| Crystal | Symmetry | System | lab value | Functional | Remark | Result |
|---|---|---|---|---|---|---|
| monoclinic LiLa₂RuO₆ | P2₁/c | uniaxially strained by +0.75% along [010] | - | GGA-PBE | not the ground state | net moment 0.30 μB per atom |
| orthorhombic CrTiZrN₃ | Imm2 | under biaxial strain of +2% in the (001) plane, other dimensions fixed | - | GGA-PBE | - | mean distance to the nearest neighbour 2.137 Å; shortest distance from Cr to its first shell of neighbours 2.101 Å; longest distance from Cr to its first shell of neighbours 2.242 Å |
| rhombohedral Co₃PtSi₄ | R3 | - | - | MACE-MPA-0 (machine-learned potential) | without LO-TO splitting | top optical phonon 377 cm⁻¹ |
| HfZr3Si4 | Pmm2 | on the lattice of HfTi3Si4 | - | PW91 | - | density of states within about 0.2 eV of the Fermi level 0.413 states/eV per atom |
| Mo2S3Se | P3m1 | -2% uniaxial strain along [0001] | - | PBE+D2 | - | mean electron mass 0.56 electron masses |
| trigonal YGa₂BN₄ | P3m1 | - | - | DFT-LDA | - | hole mass (harmonic mean over directions) 0.763 m_e |
| trigonal ordered In₀.₂₅Ga₀.₇₅N | P3m1 | uniaxially strained by -2.4% along [0001] | - | GGA-PBE | - | lattice constant a 3.323 Å; lattice constant c 21.15 Å; density 6.242 g/cm³; mean distance to the nearest neighbour 1.968 Å; shortest distance from Ga to its first shell of neighbours 1.927 Å; longest distance from Ga to its first shell of neighbours 2.006 Å |
| cubic lead metagermanate | Pm3̄m | uniaxially strained by +2% along [001] | - | vdW-DF-cx | - | energy relative to the unstrained cell 2.886 meV/atom; uniaxial stress, positive in tension 3.819 GPa |
| orthorhombic Ba₂CuCrF₈ | Fmmm | +0.75% (100) biaxial strain | - | GGA-PBE | - | longest distance from F to its first shell of neighbours 1.967 Å; strain normal to the (100) plane -0.686 % |
| Na2Mg2CS | P4mm | - | - | GGA-PBEsol | - | mean electron mass 0.17 electron masses |
| tetragonal ordered Ba₀.₅Sr₀.₅HfO₃ | P4/mmm | uniaxially strained by +2% along [010] | - | HSE06 hybrid DFT | - | calculated band gap 5.08 eV |
| In3P2As | P3m1 | P3m1 order with 17% unlike pairs | - | DFT-LDA | - | energy of formation -0.20 eV per atom |
| Cd6S3Se2Te | P31m | -3% uniaxial strain along [1-100] | - | GGA-PBE | - | mean transverse strain 0.997 % |
| tetragonal ordered Mn₃Si₀.₅Ge₀.₅C | P4/mmm | - | - | MACE-MPA-0 (machine-learned potential) | - | energy of formation -0.17 eV per atom |
| monoclinic YScInN₃ | C2/m | P = 16 GPa | - | HSE06 hybrid DFT | - | calculated band gap 2.12 eV |
| rhombohedral Ge₂Nb₃C₃Sn₂ | R3m | - | - | DFT-LDA | - | density of states within about 0.2 eV of the Fermi level 0.685 states/eV per atom |
| TiO2 | P3221 | - | TiO2 (P42/mnm): volume 10.40 Å³/atom (diffraction) | PET-OMAD-S (machine-learned potential) | - | volume 19.6 Å³ per atom |
| trigonal CaSnPbCl₆ | P312 | -1.2% (0001) biaxial strain | - | GGA-PBEsol | - | strain normal to the (0001) plane 1.974 % |
| rhombohedral tin dioxide | R32 | - | SnO2 (P42/mnm): shear modulus 101.8 GPa (single crystal, average of measured elastic constants), Young's modulus 233 GPa | rigid-ion Morse (force field) | - | shear modulus (Hill average) 7.37 GPa; Young's modulus (Hill average) 20.44 GPa; elastic constant C11 29.91 GPa; elastic constant C12 19.68 GPa; elastic constant C13 44.33 GPa; elastic constant C33 112.6 GPa |
| pyrite-type magnesium ditelluride | Pa3̄ | -1.5% (111) biaxial strain | - | DFT-LDA | - | mean electron mass 0.38 electron masses |
| trigonal NbMoCN | P3m1 | - | - | GGA-PBEsol | - | density of states within about 0.2 eV of the Fermi level 0.297 states/eV per atom |
| cubic ordered K₀.₂₅Li₁.₇₅O | P4̄3m | - | - | MACE-MPA-0 (machine-learned potential) | - | energy of formation -1.61 eV per atom |
| Rh2O3(II)-type gallium(III) oxide | - | - | Ga2O3 (α (corundum type), R-3c): density 6.4762 g/cm³ (297 K, X-ray density) | GGA-PBEsol | - | density 6.570 g/cm³; mean distance to the nearest neighbour 1.943 Å; lattice constant a 7.367 Å; lattice constant b 5.019 Å; lattice constant c 5.125 Å; mean distance from the Ga site to its 6 nearest neighbours 2.014 Å |
| tetragonal RuFe₂Pd | P4/mmm | P = 2 GPa | - | GGA-PBE | doubtful | net moment 0.00 μB per atom |